DFT results

We ran r2SCAN on Ta4Ru5Al in P4/mmm and found that its bulk modulus is 258 GPa.

When MnRh5 in Cmmm is calculated with r2SCAN, the bulk modulus is 230 GPa.

We ran r2SCAN on Mg4Ir2In5 in P2/m and found that its bulk modulus is 59 GPa.

When Pr2Zn3Ge6 in Cmcm is calculated with r2SCAN, the bulk modulus is 80 GPa.

When Tb6IrI10 in P-1 is calculated with r²SCAN+rVV10, the bulk modulus is 22 GPa.

When Pd2CuIn4 in R-3m is calculated with r2SCAN, the bulk modulus is 85 GPa.

When beta-MoGe2 in I4/mmm is calculated with r2SCAN, the bulk modulus is 177 GPa.

In experiments on ZnGa2Se4 (defect stannite, I-42m), the bulk modulus is 47 GPa (powder, 300 K, high-pressure X-ray diffraction). We ran r2SCAN on ZnGa2Se4 in P-42m and found that its bulk modulus is 50 GPa.

When Ni3Pt in Pmmm is calculated with r2SCAN, the bulk modulus is 223 GPa.

When CaLa3Y3 in P-1 is calculated with r2SCAN, the bulk modulus is 28 GPa.

We ran r²SCAN+rVV10 on Bi4(P2Se6)3 in P-1 and found that its bulk modulus is 24 GPa.

We ran r²SCAN+rVV10 on CdGa4Bi4S in R3m and found that its bulk modulus is 47 GPa.

We ran r2SCAN on SrAg2GaF8 in P2/m and found that its bulk modulus is 44 GPa.

When Y2ZnGe in P21/m is calculated with r2SCAN, the bulk modulus is 74 GPa.

We ran r2SCAN on CaLa2Rh2 in P4/mbm and found that its bulk modulus is 66 GPa.

We ran r2SCAN on Mn5Pd4Au in P4/mmm and found that its bulk modulus is 137 GPa.

When Ba4CeMn3O12 in R-3m is calculated with r²SCAN+U, the bulk modulus is 124 GPa.

We ran r2SCAN on ordered CaIn0.5Al0.5 in Amm2 and found that its bulk modulus is 36 GPa.

We ran r2SCAN on HfIr2Pt in P4/mmm and found that its bulk modulus is 287 GPa.

We ran r2SCAN on ordered Ta0.25Nb0.75Mn in P4/mmm and found that its bulk modulus is 238 GPa.

We ran r2SCAN on Y2TaC2 in C2/c and found that its bulk modulus is 124 GPa.

When alpha-VO(TeO3) in P21/c is calculated with r²SCAN+U, the bulk modulus is 78 GPa.

We ran r2SCAN on CaNi2Ir3 in P6/mmm and found that its bulk modulus is 205 GPa.

We ran r2SCAN on Sc2MnGeSi in C2/m and found that its bulk modulus is 98 GPa.

We ran r2SCAN on YRuGa2 in Pnma and found that its bulk modulus is 117 GPa.

When Hf3Ru2Au in P4/mmm is calculated with r2SCAN, the bulk modulus is 186 GPa.

When TbFe(CN)6·4H2O in Cmcm is calculated with r²SCAN+rVV10, the bulk modulus is 39 GPa.

We ran r2SCAN on Ba2IrZn2 in C2/m and found that its bulk modulus is 28 GPa.

When Ba2GaTe4 in P21/m is calculated with r²SCAN+rVV10, the bulk modulus is 30 GPa.

We ran r²SCAN+rVV10 on CuAsTe3 in Cmc21 and found that its bulk modulus is 52 GPa.

When L12 Cu3Al in Pm-3m is calculated with r2SCAN, the bulk modulus is 152 GPa.

When C8H12BrNO3 in P1 is calculated with r²SCAN+rVV10, the bulk modulus is 12 GPa.